{"compound": "spinel MgV2O4", "space_group": "Fd-3m, No. 227", "system": "+3% (001) biaxial strain", "measured": "unstrained MgV2O4 (Fd-3m): volume 10.66 Å³/atom (diffraction)", "method": "DFT-r2SCAN", "remark": "not the ground state", "volume per atom [Å^3/atom]": 10.6}
{"compound": "chalcopyrite lithium selenogallate", "measured": "LiGaSe2 (Pna21): volume 22.98 Å³/atom (diffraction)", "method": "PET-OMat-S+D3(BJ) (machine-learned potential)", "volume per atom [Å^3/atom]": 22.8}
{"compound": "MoAg2Cu", "space_group": "I4/mmm, No. 139", "method": "optB86b-vdW", "volume per atom [Å^3/atom]": 15.4}
{"compound": "ordered BeSe0.5Te0.5", "space_group": "I-42d, No. 122", "system": "+1.5% (100) biaxial strain", "method": "vdW-DF-cx", "volume per atom [Å^3/atom]": 20.1}